Computed values

Gd4Pt7Si2 (space group Pbam, orthorhombic) by PBE+U -> volume per atom 19 Å3/atom
cassiterite (O2Sn), uniaxial [001] strain of +1.6% by PBEsol -> volume per atom 12 Å3/atom; vs measured: unstrained O2Sn (P42/mnm): volume = 11.91 Å³/atom (diffraction)
In2Te5 (space group I4/m) by r²SCAN -> volume per atom 36 Å3/atom; vs measured: In2Te5 (C2/c): volume = 35.19 Å³/atom (diffraction)
Lu4Sb3P (space group Pm-3m) by PBE+D4 -> volume per atom 26 Å3/atom
rutile VO2 (space group P42/mnm), -1.6% biaxial strain in the (100) plane by PBEsol -> volume per atom 10 Å3/atom; vs measured: unstrained VO2 (P42/mnm): volume = 9.77 Å³/atom (diffraction)
TaNbZr2Si4 (space group Pmmm), at 2.5 GPa by PBEsol -> volume per atom 16 Å3/atom
delta-NNb by revPBE (remark: doubtful: the cell's symmetry or starting geometry may have kept it from a lower structure) -> volume per atom 11 Å3/atom; vs measured: volume = 10.50 Å³/atom (diffraction)
BaAl2SnO6 (space group P4/mmm) by vdW-DF-C09 -> volume per atom 11 Å3/atom
Cl3FeK (space group Pnma, orthorhombic), under biaxial strain of +0.75% in the (010) plane by MACE-MPA-0 (machine-learned potential) -> volume per atom 25 Å3/atom; vs measured: unstrained Cl3FeK (Pnma): volume = 23.71 Å³/atom (diffraction)
cubic F2Sr by WC -> volume per atom 16 Å3/atom; vs measured: volume = 16.26 Å³/atom (diffraction)
MoS2Se2Ti (space group P3m1, trigonal) by PBE+D3(BJ) -> volume per atom 19 Å3/atom
HfO6SnSr2 (space group C2/m, monoclinic), under biaxial strain of -1% in the (001) plane by PBE -> volume per atom 14 Å3/atom
wurtzite CdSe (space group P6_3mc, hexagonal) by PBE+D3(BJ) -> volume per atom 28 Å3/atom; vs measured: volume = 28.05 Å³/atom (diffraction)
Nd2O3 (space group P-3m1, trigonal), under biaxial strain of +1.5% in the (0001) plane by rigid-ion Morse (force field) -> volume per atom 16 Å3/atom; vs measured: unstrained Nd2O3 (P321): volume = 15.35 Å³/atom (diffraction)
CuP4Sn2Tl (space group I-4, tetragonal) by PET-MAD-S 1.6 (machine-learned potential) -> volume per atom 24 Å3/atom
A15 IrTi3 (space group Pm-3n, cubic) by CHGNet 0.3.0 (machine-learned potential) -> volume per atom 16 Å3/atom; vs measured: volume = 15.71 Å³/atom (diffraction)
In8SSeTe6 (space group Cmm2, orthorhombic) by PBE -> volume per atom 33 Å3/atom
ordered Ga0.5Al1.5O3 (space group R-3, rhombohedral), under biaxial strain of +2% in the (0001) plane by MACE-MPA-0+D3(BJ) (machine-learned potential) -> volume per atom 10 Å3/atom
Ge13Si3 (space group P3m1) by PBEsol -> volume per atom 22 Å3/atom
SnSi4 (space group C2/m) by PET-OMat-S (machine-learned potential) -> volume per atom 23 Å3/atom
InGaN2 (space group R3m) by PET-OMAD-S (machine-learned potential) -> volume per atom 13 Å3/atom
cubic perovskite BaO3Sn by PBE -> volume per atom 15 Å3/atom; vs measured: volume = 13.87 Å³/atom (diffraction)
spinel CdIn2O4 (space group Fd-3m), +0.75% biaxial strain in the (110) plane by PBE -> volume per atom 15 Å3/atom; vs measured: unstrained CdIn2O4 (Fd-3m): volume = 13.75 Å³/atom (diffraction)
Al2Bi3Ga (space group P3m1, trigonal) by PBE -> volume per atom 33 Å3/atom